Relaxed structures from a DFT study of Co on Ge's site in GeO2 (P3121)

They can include metastable forms and reference structures, such as a clean host or a free molecule. Learned potentials proposed many of the starting structures, and made any amorphous part.

A periodic cell (CoGe23O48, charge +2, atomic moments summing to 2.9 μB), relaxed in r2SCAN with forces of up to 0.45 eV/Å left:
72
Lattice="-4.9875 -8.6387 0 -9.9751 0 0 0 0 -11.3487" pbc="T T T"
Ge -8.624 -6.23 -11.318
Ge -11.038 -1.895 -11.3
Ge -6.118 -1.944 -11.33
O -9.308 -4.668 -10.903
O -1.789 -0.347 -10.874
O -4.001 -4.511 -10.773
O -6.723 -0.388 -10.81
O -6.317 -3.06 -9.974
O -8.802 -7.278 -9.917
O -11.216 -2.916 -9.87
Ge -7.782 -8.636 -9.454
Ge -10.247 -4.317 -9.451
Ge -5.222 -4.345 -9.492
Co -7.713 -0.086 -9.404
O -14.406 -8.197 -9.341
O -9.296 -0.932 -9.311
O -6.103 -5.815 -9.111
O -11.311 -5.626 -8.97
O -3.83 -1.355 -9.018
O -9.035 -4.085 -8.17
O -11.712 -8.266 -8.046
O -6.848 -8.28 -7.985
O -4.326 -3.968 -8.019
Ge -6.034 -6.759 -7.618
Ge -11.115 -6.693 -7.576
Ge -3.657 -2.398 -7.61
O -9.439 -6.961 -7.085
O -1.991 -2.66 -7.091
O -4.404 -6.955 -7
O -6.942 -2.871 -6.755
Ge -8.639 -3.244 -6.718
O -6.901 -5.938 -6.285
O -11.892 -5.935 -6.181
O -9.493 -1.821 -6.179
O -4.424 -1.66 -6.193
Ge -8.524 -6.316 -5.758
Ge -1.226 -1.906 -5.709
Ge -13.541 -6.214 -5.645
Ge -6.027 -1.927 -5.554
O -9.098 -4.569 -5.372
O -6.712 -0.357 -5.179
O -1.746 -0.312 -5.199
O -4.159 -4.64 -5.086
O -8.705 -7.218 -4.26
O -11.31 -2.994 -4.305
O -13.709 -7.24 -4.213
O -6.104 -2.883 -4.054
Ge -10.187 -4.256 -3.866
Ge -12.707 -8.619 -3.776
Ge -7.728 -8.615 -3.781
Ge -5.211 -4.345 -3.722
O -11.048 -5.741 -3.549
O -6.303 -5.629 -3.273
O -8.728 -1.352 -3.336
O -3.743 -1.362 -3.318
O -9.142 -3.962 -2.496
O -6.732 -8.293 -2.359
O -11.698 -8.24 -2.376
O -4.121 -4.025 -2.218
Ge -10.984 -6.675 -2.036
Ge -6.188 -6.703 -1.86
Ge -8.554 -2.394 -1.916
Ge -3.551 -2.278 -1.829
O -9.388 -6.966 -1.39
O -4.482 -6.784 -1.379
O -6.897 -2.66 -1.398
O -1.918 -2.641 -1.333
O -11.895 -5.696 -0.858
Ge -3.621 -5.35 -0.883
O -6.962 -5.945 -0.484
O -9.398 -1.691 -0.543
O -4.448 -1.646 -0.484

A periodic cell (CoGe23O48, charge +2, atomic moments summing to 4.7 μB), relaxed in r2SCAN with forces of up to 0.73 eV/Å left:
72
Lattice="-4.9875 -8.6387 0 -9.9751 0 0 0 0 -11.3487" pbc="T T T"
Ge -8.633 -6.24 -11.32
Ge -11.044 -1.936 -11.279
O -6.762 -0.341 -10.988
O -9.317 -4.684 -10.889
O -1.786 -0.377 -10.877
O -4.031 -4.499 -10.784
O -6.297 -2.97 -9.975
O -8.797 -7.293 -9.921
O -11.235 -2.958 -9.852
Ge -7.76 -8.635 -9.453
Ge -5.245 -4.295 -9.501
O -14.352 -8.099 -9.44
Ge -10.257 -4.356 -9.433
Co -7.497 -0.061 -9.423
O -9.317 -0.793 -9.31
O -6.159 -5.744 -9.111
O -11.285 -5.698 -8.956
O -3.82 -1.339 -9.005
O -9.048 -4.099 -8.155
O -6.817 -8.253 -7.999
O -4.336 -3.952 -8.028
O -11.734 -8.315 -7.889
Ge -6.042 -6.713 -7.638
Ge -3.658 -2.39 -7.604
Ge -11.098 -6.731 -7.529
O -9.409 -6.963 -7.067
O -4.4 -6.923 -7.052
O -1.995 -2.66 -7.084
O -6.947 -2.874 -6.76
Ge -8.642 -3.255 -6.708
O -6.887 -5.921 -6.272
O -11.885 -5.932 -6.164
O -9.493 -1.827 -6.177
O -4.43 -1.652 -6.191
Ge -8.504 -6.31 -5.737
Ge -13.544 -6.224 -5.665
Ge -1.225 -1.909 -5.703
Ge -6.032 -1.93 -5.557
O -9.096 -4.571 -5.353
O -6.726 -0.374 -5.156
O -1.746 -0.313 -5.202
O -4.162 -4.652 -5.099
O -11.314 -2.997 -4.3
O -13.743 -7.261 -4.244
O -8.697 -7.216 -4.244
O -6.104 -2.896 -4.063
Ge -10.197 -4.262 -3.852
Ge -12.738 -8.628 -3.773
Ge -7.725 -8.621 -3.781
Ge -5.211 -4.357 -3.733
O -11.065 -5.741 -3.533
O -6.306 -5.636 -3.277
O -3.731 -1.378 -3.331
O -8.767 -1.346 -3.299
O -9.155 -3.969 -2.481
O -6.735 -8.302 -2.355
O -11.715 -8.24 -2.39
O -4.112 -4.038 -2.232
Ge -11.002 -6.684 -2.025
Ge -6.194 -6.709 -1.864
Ge -8.563 -2.404 -1.895
Ge -3.53 -2.296 -1.846
O -9.405 -6.979 -1.384
O -4.49 -6.79 -1.38
O -6.896 -2.688 -1.417
O -1.903 -2.667 -1.333
Ge -3.635 -5.353 -0.879
O -11.91 -5.709 -0.841
O -6.974 -5.952 -0.492
O -9.389 -1.742 -0.487
O -4.428 -1.654 -0.506
Ge -6.112 -1.912 -0.037

A periodic cell (CoGe23O48, charge +3), relaxed in r2SCAN with forces of up to 0.73 eV/Å left:
72
Lattice="-4.9875 -8.6387 0 -9.9751 0 0 0 0 -11.3487" pbc="T T T"
Ge -8.567 -6.322 -11.331
Ge -11.097 -2.065 -11.266
Ge -6.099 -1.749 -11.305
O -9.284 -4.776 -10.874
O -11.258 -8.632 -10.84
O -4.11 -4.531 -10.8
O -1.697 -0.478 -10.787
O -6.36 -2.869 -9.964
O -8.684 -7.308 -9.885
O -11.31 -3.142 -9.861
O -13.803 -7.829 -9.841
O -8.603 -0.499 -9.563
Co -12.144 -7.956 -9.54
Ge -10.357 -4.567 -9.514
Ge -5.327 -4.242 -9.536
Ge -2.697 -0.035 -9.4
O -11.261 -6.106 -9.09
O -6.258 -5.677 -9.109
O -3.834 -1.291 -8.941
O -4.396 -3.941 -8.073
O -6.643 -8.262 -8.027
O -9.493 -4.43 -7.953
O -11.805 -8.259 -7.894
Ge -6.022 -6.659 -7.652
Ge -3.751 -2.392 -7.57
Ge -10.989 -6.724 -7.382
O -4.342 -6.806 -7.141
O -2.109 -2.693 -7.029
O -9.357 -7.117 -6.917
O -7.099 -2.97 -6.854
Ge -8.791 -3.375 -6.744
O -6.854 -5.937 -6.242
O -11.862 -5.829 -6.165
O -9.571 -1.905 -6.225
O -4.616 -1.678 -6.21
Ge -3.572 -6.154 -5.698
Ge -1.284 -1.941 -5.687
Ge -8.437 -6.343 -5.63
Ge -6.22 -2.011 -5.615
O -9.09 -4.623 -5.305
O -6.871 -0.427 -5.215
O -1.837 -0.347 -5.204
O -4.176 -4.593 -5.12
O -13.742 -7.205 -4.293
O -11.302 -2.999 -4.257
O -8.678 -7.221 -4.138
O -6.264 -2.969 -4.111
Ge -12.787 -8.597 -3.786
Ge -5.271 -4.367 -3.773
Ge -10.17 -4.248 -3.802
Ge -2.766 -0.041 -3.737
O -11.049 -5.718 -3.48
O -6.306 -5.703 -3.333
O -3.797 -1.411 -3.306
O -8.87 -1.251 -3.252
O -9.075 -3.931 -2.476
O -11.75 -8.219 -2.404
O -6.729 -8.377 -2.33
O -4.205 -4.045 -2.238
Ge -11.012 -6.683 -1.994
Ge -6.17 -6.768 -1.918
Ge -8.585 -2.333 -1.882
Ge -3.596 -2.326 -1.825
O -9.426 -7.043 -1.35
O -4.465 -6.821 -1.433
O -6.894 -2.385 -1.389
O -1.972 -2.751 -1.326
Ge -3.679 -5.352 -0.909
O -11.949 -5.735 -0.792
O -6.938 -5.989 -0.544
O -9.434 -1.85 -0.423
O -4.399 -1.662 -0.43

A periodic cell (CoGe53O108, charge -1, atomic moments summing to 3.8 μB), relaxed in r2SCAN:
162
Lattice="7.4813 -4.3193 -11.3487 0 8.6387 -11.3487 7.4813 4.3193 11.3487" pbc="T T T"
O 8.034 2.604 -17.506
Ge 6.363 2.386 -17.026
O 5.718 3.95 -16.541
O 6.155 1.33 -15.622
O 3.673 5.649 -15.628
O 8.67 5.658 -15.612
Ge 7.198 0.001 -15.132
Ge 4.716 4.319 -15.136
Ge 9.701 4.319 -15.125
O 6.173 7.296 -14.652
O 8.654 2.993 -14.631
O 11.154 7.31 -14.634
O 8.209 0.369 -13.733
O 5.735 4.675 -13.74
O 10.714 4.682 -13.723
Ge 8.843 1.93 -13.233
Ge 6.356 6.245 -13.239
Ge 11.351 6.248 -13.235
O 3.064 6.019 -12.751
O 8.036 6.009 -12.757
O 5.531 1.696 -12.746
O 8.022 2.633 -11.836
O 5.556 6.938 -11.838
O 10.523 6.939 -11.835
Ge 8.847 6.705 -11.353
Ge 3.857 6.788 -11.351
Ge 8.815 -1.936 -11.3
Ge 6.35 2.391 -11.341
Ge 11.341 2.367 -11.336
O 8.185 -0.32 -10.897
O 10.708 3.938 -10.855
O 5.72 3.962 -10.869
O 8.225 8.275 -10.858
O 13.196 8.264 -10.865
O 3.246 8.35 -10.915
O 13.61 5.619 -9.961
O 3.678 5.685 -9.966
O 8.559 -2.894 -9.873
O 6.153 1.343 -9.936
O 11.148 1.313 -9.933
O 8.661 5.648 -9.949
Ge 7.2 0 -9.472
Ge 4.699 4.35 -9.48
Ge 9.698 4.315 -9.457
Co 2.165 8.639 -9.458
Ge 7.21 8.64 -9.458
Ge 12.202 8.639 -9.457
O 6.128 -1.299 -8.953
O 3.666 3.008 -8.981
O 8.653 2.989 -8.966
O 1.077 7.215 -9.041
O 6.175 7.306 -8.973
O 11.151 7.314 -8.964
O 8.202 0.364 -8.059
O 5.717 4.684 -8.07
O 10.703 4.687 -8.053
O 8.226 9.004 -8.058
O 13.198 9.014 -8.051
O 3.246 8.928 -8.001
Ge 6.37 -2.378 -7.576
Ge 8.839 1.926 -7.567
Ge 3.86 1.953 -7.579
Ge 1.334 6.257 -7.614
Ge 6.337 6.252 -7.567
Ge 11.338 6.254 -7.565
O 8.028 -2.621 -7.057
O 5.528 1.703 -7.077
O 10.513 1.696 -7.075
O 3 5.973 -7.077
O 8.011 6.012 -7.072
O 13.007 6.01 -7.072
O 5.54 -1.694 -6.168
O 10.545 -1.7 -6.163
O 3.036 2.628 -6.169
O 8.022 2.626 -6.164
O 13.012 2.624 -6.167
O 5.508 6.93 -6.166
O 10.51 6.943 -6.165
Ge 3.87 -1.928 -5.68
Ge 8.874 -1.931 -5.673
Ge 1.362 2.391 -5.682
Ge 6.349 2.388 -5.672
Ge 11.34 2.384 -5.675
Ge 3.822 6.7 -5.702
Ge 8.837 6.708 -5.676
O 3.231 -0.362 -5.193
O 8.238 -0.361 -5.181
O 0.727 3.952 -5.182
O 5.715 3.953 -5.18
O 10.709 3.952 -5.185
O 3.23 8.27 -5.173
O 8.208 8.276 -5.188
O 1.173 1.328 -4.283
O 6.17 1.324 -4.275
O 11.152 1.33 -4.271
O 3.661 5.654 -4.28
O 8.658 5.65 -4.272
O 6.174 9.984 -4.262
Ge 2.22 0.002 -3.79
Ge 7.211 -0.009 -3.79
Ge 12.197 0.001 -3.778
Ge 4.693 4.32 -3.783
Ge 9.7 4.32 -3.783
Ge 7.211 8.649 -3.776
O 3.661 2.987 -3.286
O 8.657 2.991 -3.293
O 13.636 2.991 -3.292
O 6.17 7.316 -3.29
O 11.152 7.31 -3.294
O 8.67 11.621 -3.302
O 3.231 0.37 -2.394
O 8.209 0.364 -2.379
O 13.201 0.37 -2.375
O 5.716 4.687 -2.388
O 10.71 4.687 -2.382
O 8.24 9.001 -2.386
Ge 3.822 1.941 -1.864
Ge 8.837 1.932 -1.889
Ge 13.845 1.934 -1.888
Ge 6.349 6.251 -1.894
Ge 11.341 6.256 -1.89
Ge 8.875 10.571 -1.893
O 0.553 1.716 -1.408
O 5.508 1.71 -1.399
O 10.51 1.696 -1.4
O 3.036 6.011 -1.397
O 8.022 6.013 -1.401
O 5.54 10.333 -1.398
O 8.011 2.627 -0.493
O 13.007 2.629 -0.494
O 3 2.668 -0.488
O 5.528 6.935 -0.488
O 10.513 6.943 -0.489
O 8.028 11.261 -0.509
Ge 6.336 2.389 0.001
Ge 11.338 2.386 -0.001
Ge 8.839 6.714 0.001
Ge 6.37 11.018 0.01
O 5.715 3.956 0.503
O 10.702 3.953 0.486
O 8.2 8.275 0.492
O 6.175 1.336 1.408
O 11.151 1.326 1.399
O 8.653 5.652 1.4
Ge 4.699 4.29 1.914
Ge 9.698 4.324 1.891
Ge 7.2 8.64 1.906
O 3.677 2.956 2.401
O 8.66 2.992 2.383
O 6.152 7.298 2.371
O 5.721 4.678 3.302
O 10.71 4.701 3.287
O 8.187 8.96 3.33
Ge 3.857 1.851 3.785
Ge 8.847 1.935 3.787
Ge 6.349 6.249 3.775
O 5.555 1.701 4.273
O 10.523 1.699 4.27
O 8.022 6.006 4.271
O 8.035 2.63 5.192
Ge 6.356 2.395 5.673
O 5.733 3.965 6.173

A periodic cell (CoGe53O108, charge +1, atomic moments summing to 3.8 μB), relaxed in r2SCAN:
162
Lattice="7.4813 -4.3193 -11.3487 0 8.6387 -11.3487 7.4813 4.3193 11.3487" pbc="T T T"
O 8.033 2.644 -17.546
Ge 6.357 2.39 -17.024
O 5.746 3.962 -16.529
O 6.196 1.335 -15.621
O 3.683 5.652 -15.621
O 8.659 5.654 -15.61
Ge 7.232 0 -15.129
Ge 4.724 4.322 -15.129
Ge 9.709 4.326 -15.132
O 8.676 2.983 -14.656
O 6.16 7.327 -14.635
O 11.164 7.308 -14.638
O 8.243 0.359 -13.723
O 5.723 4.698 -13.721
O 10.719 4.684 -13.73
Ge 8.866 1.938 -13.242
Ge 6.355 6.266 -13.239
Ge 11.347 6.253 -13.235
O 5.555 1.693 -12.753
O 3.022 5.969 -12.77
O 8.021 6.024 -12.737
O 8.045 2.629 -11.84
O 10.527 6.948 -11.835
O 5.503 6.961 -11.841
Ge 6.371 2.39 -11.353
Ge 11.359 2.403 -11.353
Ge 3.847 6.626 -11.369
Ge 8.855 6.712 -11.34
Ge 13.843 6.711 -11.347
O 5.738 3.956 -10.856
O 10.726 3.968 -10.861
O 3.137 8.211 -10.872
O 8.213 8.277 -10.859
O 8.265 -0.317 -10.846
O 13.233 8.284 -10.849
O 8.865 -2.906 -9.951
O 11.169 1.343 -9.95
O 6.18 1.331 -9.948
O 3.675 5.624 -9.937
O 8.666 5.652 -9.941
O 13.719 5.691 -9.906
Ge 9.712 4.321 -9.457
Co 2.216 8.637 -9.454
Ge 7.207 8.639 -9.456
Ge 12.201 8.639 -9.455
Ge 7.227 0.016 -9.442
Ge 4.738 4.3 -9.442
O 6.239 -1.372 -9.004
O 3.688 2.977 -8.96
O 8.674 2.985 -8.968
O 1.386 7.222 -8.957
O 6.159 7.311 -8.961
O 11.168 7.302 -8.973
O 10.727 4.678 -8.056
O 8.213 9.001 -8.052
O 13.231 8.994 -8.06
O 8.233 0.368 -8.039
O 5.74 4.685 -8.043
O 3.14 9.065 -8.038
Ge 6.362 -2.391 -7.562
Ge 3.877 1.917 -7.558
Ge 8.87 1.941 -7.557
Ge 11.355 6.246 -7.567
Ge 6.381 6.252 -7.563
Ge 1.423 6.154 -7.488
O 8.038 -2.619 -7.069
O 5.553 1.691 -7.074
O 10.543 1.694 -7.071
O 8.053 6.013 -7.08
O 13.033 6.012 -7.079
O 3.098 5.985 -7.027
O 5.537 -1.686 -6.174
O 3.055 2.62 -6.161
O 8.047 2.63 -6.157
O 13.036 2.626 -6.156
O 10.545 6.945 -6.163
O 5.573 6.963 -6.157
O 10.503 -1.652 -6.138
Ge 3.865 -1.932 -5.676
Ge 8.826 -1.914 -5.653
Ge 1.384 2.381 -5.668
Ge 6.372 2.396 -5.675
Ge 11.36 2.392 -5.669
Ge 8.871 6.705 -5.674
Ge 3.916 6.717 -5.63
O 3.236 -0.364 -5.182
O 8.199 -0.348 -5.175
O 0.761 3.96 -5.188
O 5.744 3.971 -5.195
O 10.728 3.96 -5.184
O 3.233 8.28 -5.197
O 8.229 8.271 -5.192
O 1.195 1.337 -4.254
O 11.172 1.337 -4.264
O 6.164 1.354 -4.262
O 8.675 5.652 -4.27
O 6.159 9.951 -4.278
O 3.702 5.661 -4.238
Ge 2.228 -0.006 -3.779
Ge 7.202 0.024 -3.763
Ge 12.205 -0.001 -3.781
Ge 4.749 4.32 -3.78
Ge 9.715 4.32 -3.781
Ge 7.203 8.617 -3.799
O 3.701 2.98 -3.321
O 8.674 2.989 -3.291
O 13.678 2.986 -3.288
O 6.165 7.287 -3.3
O 11.172 7.304 -3.297
O 8.66 11.624 -3.298
O 3.236 0.358 -2.367
O 8.229 0.369 -2.371
O 13.228 0.358 -2.381
O 5.746 4.669 -2.368
O 10.729 4.68 -2.379
O 8.2 8.988 -2.388
Ge 3.917 1.921 -1.93
Ge 8.87 1.936 -1.887
Ge 13.839 1.93 -1.885
Ge 6.372 6.244 -1.887
Ge 11.36 6.248 -1.893
Ge 8.828 10.553 -1.906
O 0.552 1.674 -1.361
O 5.574 1.678 -1.406
O 10.544 1.694 -1.399
O 3.056 6.018 -1.401
O 8.047 6.009 -1.405
O 5.537 10.325 -1.388
O 3.099 2.649 -0.531
O 8.053 2.626 -0.48
O 13.033 2.627 -0.481
O 5.554 6.948 -0.488
O 10.543 6.944 -0.489
O 8.039 11.256 -0.489
Ge 1.423 2.482 -0.07
Ge 6.38 2.388 0.002
Ge 11.354 2.394 0.005
Ge 8.87 6.699 -0.004
O 5.737 3.954 0.481
O 10.725 3.961 0.493
O 8.232 8.271 0.478
O 6.157 1.326 1.398
O 11.168 1.338 1.41
O 8.674 5.654 1.407
Ge 4.736 4.338 1.88
Ge 9.711 4.318 1.895
Ge 7.225 8.622 1.881
O 3.67 3.017 2.376
O 8.665 2.988 2.379
O 6.178 7.307 2.386
O 5.737 4.682 3.293
O 10.727 4.67 3.298
O 8.263 8.955 3.285
Ge 8.855 1.928 3.778
Ge 3.844 2.013 3.807
Ge 6.37 6.249 3.791
O 5.503 1.685 4.275
O 10.526 1.691 4.273
O 8.044 6.009 4.279
O 8.02 2.616 5.176
Ge 6.354 2.375 5.676
O 5.723 3.944 6.158

A periodic cell (CoGe53O108, charge +3), relaxed in r2SCAN with forces of up to 0.13 eV/Å left:
162
Lattice="7.4813 -4.3193 -11.3487 0 8.6387 -11.3487 7.4813 4.3193 11.3487" pbc="T T T"
O 8.456 4.737 -20.908
O 7.947 2.446 -17.477
Ge 6.243 2.399 -16.977
O 5.719 3.99 -16.514
O 8.619 5.625 -15.651
O 3.688 5.731 -15.631
O 6.224 1.348 -15.526
Ge 9.692 4.326 -15.164
Ge 7.215 -0.014 -15.142
Ge 4.688 4.383 -15.117
O 8.695 2.914 -14.694
O 6.167 7.339 -14.679
O 11.171 7.223 -14.634
O 8.32 0.295 -13.663
O 10.685 4.627 -13.739
O 5.725 4.723 -13.732
Ge 6.401 6.286 -13.283
Ge 8.879 2.062 -13.184
Ge 11.357 6.181 -13.216
O 5.535 1.72 -12.773
O 8.065 6.023 -12.786
O 3.045 6.119 -12.779
Ge 8.788 -1.017 -12.284
O 5.594 6.969 -11.857
O 7.967 2.69 -11.846
O 10.551 6.896 -11.823
Ge 6.28 2.445 -11.351
Ge 3.924 6.734 -11.396
Ge 8.865 6.703 -11.36
O 8.327 -0.163 -10.86
O 10.708 3.893 -10.857
O 5.681 4.024 -10.882
O 8.253 8.276 -10.868
O 3.491 8.451 -10.903
O 13.232 8.229 -10.832
O 6.115 1.349 -9.973
O 8.647 5.632 -9.972
O 11.1 1.225 -9.921
O 3.663 5.771 -9.945
O 13.748 5.658 -9.825
Ge 7.204 0.054 -9.497
Ge 9.681 4.302 -9.473
Ge 4.672 4.391 -9.478
Ge 7.257 8.628 -9.454
Co 2.664 8.985 -9.536
Ge 12.204 8.63 -9.448
O 1.251 7.802 -9.19
O 6.292 -1.396 -9.1
O 3.652 3.029 -9.033
O 8.649 2.959 -8.997
O 6.178 7.318 -8.983
O 11.172 7.294 -8.961
O 8.201 0.364 -8.082
O 5.668 4.71 -8.061
O 10.688 4.659 -8.068
O 13.238 9.017 -8.062
O 8.254 8.984 -8.042
O 3.225 8.986 -7.934
Ge 6.364 -2.351 -7.604
Ge 8.854 1.925 -7.581
Ge 3.885 1.964 -7.647
Ge 11.297 6.226 -7.563
Ge 6.354 6.257 -7.583
O 8.047 -2.578 -7.111
O 5.533 1.739 -7.096
O 10.517 1.658 -7.072
O 8.007 5.994 -7.065
O 12.946 5.935 -6.988
O 2.964 5.722 -6.819
Ge 1.28 5.32 -6.66
O 2.967 2.69 -6.299
O 5.543 -1.608 -6.229
O 8.049 2.629 -6.178
O 12.999 2.583 -6.178
O 10.497 6.945 -6.166
O 5.476 6.994 -6.233
O 10.525 -1.67 -6.104
Ge 1.376 2.233 -5.761
Ge 3.879 -1.872 -5.704
Ge 8.821 -1.91 -5.673
Ge 6.373 2.428 -5.703
Ge 11.32 2.362 -5.665
Ge 8.829 6.699 -5.668
Ge 3.883 6.668 -5.608
O 0.828 3.994 -5.268
O 3.211 -0.314 -5.19
O 8.223 -0.335 -5.193
O 10.729 3.941 -5.178
O 5.767 4.021 -5.238
O 3.174 8.237 -5.236
O 8.184 8.261 -5.181
O 11.174 1.301 -4.255
O 6.171 1.387 -4.286
O 8.655 5.647 -4.261
O 1.231 1.407 -4.23
O 6.197 9.956 -4.198
O 3.752 5.694 -4.141
Ge 12.174 -0.07 -3.798
Ge 2.225 -0.006 -3.761
Ge 7.204 0.046 -3.8
Ge 4.815 4.33 -3.791
Ge 9.7 4.316 -3.788
Ge 7.228 8.599 -3.739
O 13.723 2.934 -3.395
O 3.767 2.953 -3.435
O 8.668 2.978 -3.304
O 6.182 7.269 -3.254
O 11.164 7.332 -3.318
O 8.614 11.67 -3.27
O 13.199 0.305 -2.391
O 8.202 0.368 -2.382
O 10.735 4.688 -2.402
O 8.271 8.988 -2.366
O 3.191 0.402 -2.341
O 5.772 4.621 -2.344
Ge 3.924 1.962 -1.985
Ge 8.859 1.927 -1.901
Ge 13.742 1.891 -1.937
Ge 6.386 6.204 -1.857
Ge 11.331 6.266 -1.915
Ge 8.825 10.582 -1.886
O 5.516 1.631 -1.356
O 10.526 1.674 -1.402
O 0.485 1.847 -1.436
O 8.061 5.995 -1.381
O 2.993 5.922 -1.306
O 5.533 10.224 -1.333
O 2.987 2.872 -0.753
O 12.971 2.692 -0.582
O 8.041 2.632 -0.5
O 5.536 6.874 -0.459
O 10.537 6.969 -0.503
O 8.021 11.24 -0.464
Ge 6.388 2.355 0.005
Ge 11.323 2.396 -0.005
Ge 8.878 6.699 0.016
Ge 6.354 10.962 0.047
Ge 3.882 6.641 0.067
O 5.675 3.897 0.473
O 10.701 3.962 0.487
O 8.21 8.253 0.519
O 6.202 1.321 1.423
O 11.196 1.343 1.404
O 8.676 5.663 1.431
Ge 4.652 4.194 1.869
Ge 9.698 4.31 1.897
Ge 7.183 8.53 1.919
O 3.676 2.762 2.344
O 8.654 2.987 2.396
O 6.112 7.203 2.358
O 5.605 4.561 3.313
O 10.727 4.701 3.285
O 8.247 8.707 3.336
Ge 8.877 1.918 3.785
Ge 6.254 6.136 3.763
Ge 3.938 1.952 3.915
O 5.596 1.653 4.344
O 10.562 1.722 4.252
O 7.927 5.86 4.29
O 8.09 2.606 5.216
Ge 6.439 2.353 5.747
O 5.746 3.916 6.173

A periodic cell (CoGe53O108, charge -2, atomic moments summing to 2.9 μB), relaxed in r2SCAN:
162
Lattice="7.4813 -4.3193 -11.3487 0 8.6387 -11.3487 7.4813 4.3193 11.3487" pbc="T T T"
O 8.055 2.564 -17.468
Ge 6.376 2.388 -17.021
O 5.716 3.951 -16.546
O 6.132 1.333 -15.62
O 3.681 5.662 -15.646
O 8.667 5.669 -15.611
Ge 7.182 0.007 -15.132
Ge 4.717 4.332 -15.143
Ge 9.694 4.331 -15.109
O 6.175 7.291 -14.664
O 8.639 3.013 -14.613
O 11.159 7.317 -14.618
O 5.742 4.68 -13.75
O 8.194 0.386 -13.739
O 10.707 4.695 -13.705
Ge 8.826 1.94 -13.222
Ge 6.347 6.254 -13.236
Ge 11.363 6.254 -13.219
O 3.081 6.026 -12.761
O 8.033 6.02 -12.761
O 5.518 1.718 -12.743
O 8.006 2.665 -11.835
O 10.524 6.947 -11.826
O 5.559 6.951 -11.839
Ge 8.844 6.714 -11.357
Ge 3.835 6.882 -11.367
Ge 8.792 -1.907 -11.288
Ge 11.331 2.346 -11.316
Ge 6.334 2.421 -11.337
O 8.152 -0.259 -10.952
O 3.231 8.438 -11.004
O 5.701 3.994 -10.884
O 8.232 8.287 -10.857
O 13.197 8.252 -10.871
O 10.712 3.925 -10.84
O 13.575 5.586 -9.969
O 3.666 5.745 -9.99
O 8.665 5.658 -9.951
O 8.441 -2.821 -9.884
O 11.129 1.288 -9.918
O 6.143 1.38 -9.927
Ge 7.195 0.02 -9.504
Ge 9.7 4.327 -9.453
Ge 4.671 4.406 -9.504
Co 2.099 8.647 -9.462
Ge 7.212 8.648 -9.457
Ge 12.223 8.651 -9.46
O 8.648 3.007 -8.961
O 3.648 3.051 -8.999
O 0.967 7.153 -9.035
O 6.184 7.31 -8.979
O 11.163 7.336 -8.952
O 6.091 -1.236 -8.943
O 8.2 0.372 -8.082
O 5.699 4.701 -8.088
O 8.235 9.01 -8.06
O 13.204 9.049 -8.053
O 10.702 4.704 -8.048
O 3.23 8.859 -7.918
Ge 6.393 -2.344 -7.601
Ge 8.827 1.93 -7.573
Ge 3.85 1.993 -7.6
Ge 1.314 6.243 -7.629
Ge 6.317 6.262 -7.567
Ge 11.343 6.27 -7.56
O 8.037 -2.598 -7.057
O 5.513 1.73 -7.087
O 10.501 1.703 -7.076
O 2.978 5.936 -7.066
O 7.993 6.017 -7.068
O 13.008 6.018 -7.065
O 5.552 -1.68 -6.181
O 10.564 -1.69 -6.154
O 3.017 2.645 -6.184
O 8.009 2.63 -6.17
O 13.001 2.622 -6.172
O 5.489 6.932 -6.165
O 10.499 6.953 -6.164
Ge 3.883 -1.915 -5.697
Ge 8.895 -1.923 -5.674
Ge 1.344 2.396 -5.696
Ge 6.335 2.397 -5.675
Ge 11.332 2.382 -5.674
Ge 3.793 6.711 -5.718
Ge 8.824 6.717 -5.679
O 3.224 -0.357 -5.214
O 8.251 -0.352 -5.18
O 0.712 3.95 -5.177
O 5.7 3.957 -5.176
O 10.703 3.953 -5.183
O 8.192 8.283 -5.189
O 3.239 8.276 -5.138
O 1.156 1.323 -4.305
O 6.164 1.321 -4.286
O 11.142 1.328 -4.271
O 3.651 5.668 -4.28
O 8.651 5.658 -4.273
O 6.176 10.004 -4.252
Ge 2.211 0.006 -3.809
Ge 7.208 -0.01 -3.8
Ge 12.197 0.005 -3.775
Ge 4.667 4.326 -3.783
Ge 9.694 4.329 -3.783
Ge 7.207 8.665 -3.769
O 3.648 2.987 -3.285
O 8.648 3.002 -3.294
O 13.611 3.003 -3.295
O 6.162 7.334 -3.282
O 11.14 7.332 -3.295
O 8.666 11.626 -3.307
O 3.238 0.377 -2.431
O 8.195 0.373 -2.381
O 13.197 0.384 -2.372
O 5.704 4.695 -2.394
O 10.703 4.705 -2.384
O 8.251 9.008 -2.39
Ge 8.822 1.941 -1.89
Ge 13.855 1.947 -1.894
Ge 6.334 6.258 -1.894
Ge 11.33 6.277 -1.892
Ge 8.893 10.579 -1.894
Ge 3.79 1.942 -1.848
O 5.487 1.721 -1.401
O 10.497 1.707 -1.404
O 0.571 1.772 -1.449
O 3.017 6.011 -1.384
O 8.009 6.025 -1.398
O 5.549 10.332 -1.384
O 7.99 2.639 -0.5
O 13.005 2.639 -0.502
O 2.976 2.716 -0.5
O 5.513 6.923 -0.48
O 10.498 6.957 -0.491
O 8.035 11.257 -0.513
Ge 6.315 2.393 0
Ge 11.339 2.391 -0.008
Ge 8.824 6.729 0.004
Ge 6.39 11.006 0.031
O 5.695 3.954 0.518
O 10.697 3.957 0.479
O 8.191 8.286 0.509
O 6.184 1.347 1.414
O 11.161 1.326 1.386
O 8.646 5.655 1.395
Ge 4.671 4.253 1.935
Ge 9.698 4.333 1.886
Ge 7.194 8.643 1.934
O 3.667 2.915 2.423
O 8.663 3.002 2.385
O 6.139 7.285 2.36
O 5.703 4.668 3.312
O 10.712 4.733 3.271
O 8.156 8.914 3.381
Ge 3.836 1.775 3.798
Ge 8.845 1.944 3.79
Ge 6.334 6.242 3.767
O 5.559 1.704 4.271
O 10.525 1.712 4.259
O 8.005 5.993 4.265
O 8.032 2.637 5.194
Ge 6.346 2.402 5.669
O 5.739 3.975 6.181
